DFT results

| formula | symmetry | case | observed | method | remark | result |
|---|---|---|---|---|---|---|
| CdCs$_{2}$I$_{4}$ | P4/nbm | - | - | r2SCAN+rVV10 | - | ΔE$_{f}$ -1.31 eV atom⁻¹ |
| SmCd2Ga2 | I4/mmm | - | - | r²SCAN | 4f moments left out | total magnetic moment per atom 0.00 Bohr magnetons per atom |
| Sc$_{2}$O$_{2}$S | P6$_{3}$/mmc | - | - | GGA-PBE | - | K$_{0}$ 139 GPa |
| Li$_{3}$Ga$_{2}$H$_{12}$B | C2 | - | - | r²SCAN | - | total magnetic moment per atom 0.00 Bohr magnetons per atom |
| NbBr$_{4}$ | Cc | - | NbBr4 (C2/m): volume 28.93 Å³/atom (298 K, diffraction) | r2SCAN+D4 | - | mean atomic volume 28.9 Å³ per atom |
| MnRhPtZn | F-43m | - | - | r²SCAN | - | mean atomic volume 14.0 Å³ per atom |
| GaCo$_{3}$Mn$_{2}$ | P$\bar{3}$m1 | - | - | r²SCAN | - | largest atomic magnetic moment 3.28 μ_B; spontaneous magnetization 0.00 T; magnitude of the spin polarization at the Fermi level 0.0 %; FM stabilisation energy against the most favourable competing order -6 meV per magnetic atom |
| LiGaSe2 | I-42d | - | - | HSEsol | - | ΔE$_{f}$ -1.04 eV atom⁻¹ |
| LiNbMoO6 | P-421m | - | - | r²SCAN | - | ΔE$_{f}$ -2.48 eV atom⁻¹ |
| FeK$_{2}$Se$_{2}$ | Ibam | - | - | HSE | - | calculated band-gap energy 2.98 eV |
| GeSi2O6 | C2 | - | - | HSE | - | calculated band-gap energy 6.82 eV |
| NbLi$_{6}$NaO$_{6}$ | R$\bar{3}$m | - | - | r²SCAN | - | crystal density 3.09 g cm⁻³; E$_{compound}$ − E$_{competing}$ phases 26 meV/atom; cohesive energy E$_{c}$ 4.72 eV atom⁻¹ |
| HfF$_{4}$ | Pnma | - | - | HSE | - | calculated minimum vertical gap between the valence and conduction bands 8.36 eV |
| HfSr$_{2}$Se$_{4}$ | Pbam | - | - | r2SCAN+rVV10 | - | total magnetic moment per atom 0.00 Bohr magnetons per atom |
| TaSrTlO$_{4}$ | P4/nmm | - | - | HSE | - | calculated minimum vertical gap between the valence and conduction bands 3.71 eV; crystal density 7.97 g cm⁻³; E$_{compound}$ − E$_{competing}$ phases 56 meV/atom |
| 1T-NiLi$_{2}$O$_{2}$ | - | - | - | r2SCAN+rVV10 | - | largest atomic magnetic moment 1.63 μ_B; spontaneous magnetization 0.00 T; FM stabilisation energy against the most favourable competing order -1.4 meV per magnetic atom |
| BeNbB | P$\bar{6}$m2 | - | - | r²SCAN | - | ΔE$_{f}$ -0.71 eV atom⁻¹ |
| LiO4RhSi | P4122 | - | - | r²SCAN | - | total magnetic moment per atom 0.00 Bohr magnetons per atom |
| Sr2NiIrO6 | Fm-3m | - | - | r²SCAN | - | crystal density 7.18 g cm⁻³; E$_{compound}$ − E$_{competing}$ phases 6 meV/atom; cohesive energy E$_{c}$ 5.17 eV atom⁻¹ |
| NbBO$_{4}$ | I4$_{1}$/a | - | - | r2SCAN+rVV10 | - | total magnetic moment per atom 0.00 Bohr magnetons per atom |
| Fe$_{2}$LiF$_{7}$ | C2/c | transition: Néel | - | r2SCAN+U fit to orders, Monte Carlo | - | T_N (fit to magnetic configurations) 258 K |
| half-Heusler BiMgLi | - | - | band gap 0.4 eV (antifluorite type) | HSEsol | - | calculated band-gap energy 0.78 eV |
| ZnAu$_{2}$LaGe | I4mm | - | - | r²SCAN | - | shear modulus 31.5 GPa; modulus of elasticity 85 GPa |
| AuPtNi$_{4}$ | P4/mmm | - | - | r²SCAN | - | calculated band-gap energy 0.00 eV |
| Mn$_{2}$SrO$_{4}$ | P2$_{1}$/c | - | - | r2SCAN+U+rVV10 | - | total magnetic moment per atom 0.00 Bohr magnetons per atom |
| BaLiK$_{2}$Cl$_{5}$ | I4/mcm | - | - | GGA-PBE | - | ΔE$_{f}$ -2.15 eV atom⁻¹ |
| ZrRbCsF$_{6}$ | F$\bar{4}$3m | - | - | r²SCAN | - | ΔE$_{f}$ -3.65 eV atom⁻¹ |
| Re$_{2}$Gd | P6$_{3}$/mmc | - | - | r²SCAN | - | shear modulus 37 GPa; modulus of elasticity 104 GPa |
| BeLaCl$_{5}$ | P$\bar{1}$ | - | - | r2SCAN+rVV10 | - | total magnetic moment per atom 0.00 Bohr magnetons per atom |
| NbSn$_{2}$CrO$_{6}$ | R3 | - | - | r2SCAN+rVV10 | - | shear modulus 29 GPa; modulus of elasticity 69 GPa |
| La8Ge3I8 | P-3m1 | - | - | r²SCAN | - | ΔE$_{f}$ -1.43 eV atom⁻¹ |
| Sc2IrIn | Fm-3m | - | - | r²SCAN | - | total magnetic moment per atom 0.00 Bohr magnetons per atom |